DFT results

[MS2] WSSe in R3m, rhombohedral, 2D sheet, 4-layer stack (remark: doubtful): electron affinity = 5.77 eV
[DFT (PBE)] HfSiC2 in P63mc, (11-20) surface, 8.3 Å film: electron affinity = 2.73 eV
[r2SCAN meta-GGA] YSc2N3 (yttrium scandium nitride) in I4/mmm, tetragonal, (110) face, d_slab = 4.6 Å: electron affinity = 2.25 eV
[revTPSS] CsCdBr3 (cesium cadmium bromide) in P6_3/mmc, hexagonal, (10-10) face, d_slab = 13.2 Å: electron affinity = 2.45 eV
[revPBE] LaSO(110) in Cmce, orthorhombic, d_slab = 10.9 Å: electron affinity = 1.46 eV
[HSE06@PBE] r-BN, 2D sheet, thickness 1 layer: electron affinity = 0.99 eV; vs experiment: BN (cubic, F-43m): electron affinity -0.3 eV
[DFT (PBE)] InGaS3 (indium gallium sulfide) in R32, rhombohedral, (10-10) face, d_slab = 3.7 Å: electron affinity = 4.52 eV
[DFT (PBE)] ordered Si0.5Ge0.5(100) in Imm2, orthorhombic, H-terminated 5.9 Å slab: electron affinity = 3.15 eV
[r2SCAN+D3(BJ)] tetradymite-type Bi2Se2Te, 2D sheet, 2-layer stack: electron affinity = 4.70 eV
[DFT (PBE)] In2AsSb in P3m1, (11-20) surface, 6.8 Å film: electron affinity = 4.20 eV
[PBE+D3(BJ)] BAl2As2Sb in Imm2, (100) surface, 7.8 Å film: electron affinity = 4.51 eV
[DFT (PBE)] Ga4P2AsSb in R3m, (11-20) surface, 8.1 Å film: electron affinity = 3.92 eV
[DFT-LDA] ordered Sn0.5Ge0.5O2(010) in Cmmm, orthorhombic, d_slab = 13.3 Å: electron affinity = 7.05 eV
[DFT (PBEsol)] ordered Ge0.5Si0.5O2(010) in Cc, monoclinic, d_slab = 13.3 Å: electron affinity = 5.60 eV
[DFT-LDA] LiP5 (lithium phosphide) in Pna2_1, orthorhombic, (100) face, d_slab = 10.5 Å: electron affinity = 4.16 eV
[DFT-LDA] alpha-GeSe in Pnma, sheet, 3 layers: electron affinity = 3.91 eV; vs experiment: GeSe (Pnma): electron affinity 4.27 eV (ionisation energy less the band gap)
[rSCAN] Hg2ZnTe3 (mercury zinc telluride) in Imm2, orthorhombic, (010) face, d_slab = 13.8 Å: electron affinity = 4.33 eV
[r2SCAN+rVV10] Ga2TeSe in P3m1, sheet, 3 layers (remark: doubtful): electron affinity = 4.77 eV
[DFT (PBE)] WSe2 (tungsten selenide), 2D sheet: electron affinity = 3.55 eV
[PBE+D3] InAl2N3 (indium aluminum nitride) in P3m1, trigonal, (11-20) face, d_slab = 8.1 Å: electron affinity = 3.97 eV
[DFT-LDA] ordered Al0.5Ga0.5Cl3 in C2, monoclinic, 2D sheet, thickness 1 layer: electron affinity = 4.35 eV
[HSE06 hybrid DFT] MoSe2, neutral Se-on-Mo antisite in a sheet, 36-atom cell: electron affinity = 4.62 eV
[DFT (PBE)] Sn3SiGeC3(11-20) in R3m, rhombohedral, d_slab = 3.6 Å: electron affinity = 4.28 eV
[DFT-LDA] ZrSnS4 (zirconium tin sulfide) in P2/m, monoclinic, 2D sheet, thickness 1 layer: electron affinity = 6.61 eV
[DFT (PBE)] K2BiSbTe4(010) in C2/m, monoclinic, d_slab = 11.2 Å: electron affinity = 3.18 eV
[r2SCAN meta-GGA] PbO (lead oxide), 2D sheet: electron affinity = 1.78 eV
[DFT (PBE)] fergusonite YNbO4 in C2/c, (010) surface, 10.9 Å film: electron affinity = 3.66 eV
[DFT (PBEsol)] ordered In0.8Ga0.2As0.4Sb0.6(010) in Cm, monoclinic, d_slab = 8.9 Å: electron affinity = 3.87 eV
[r2SCAN+D3(BJ)] GaS (gallium sulfide) in P-6m2, hexagonal, 2D sheet, 2-layer stack: electron affinity = 3.85 eV
[HSE06 hybrid DFT] LiAlS2 in R3m, (11-20) surface, 11.3 Å film: electron affinity = 3.41 eV
[DFT-LDA] wurtzite MgO(11-20) in P6_3mc, hexagonal, d_slab = 6.6 Å: electron affinity = 3.00 eV; vs experiment: MgO (rocksalt, Fm-3m): electron affinity 0.85 eV (300 K)
[HSE06 hybrid DFT] ordered PbS0.5Se0.5(11-20) in P3m1, trigonal, d_slab = 10.1 Å: electron affinity = 2.72 eV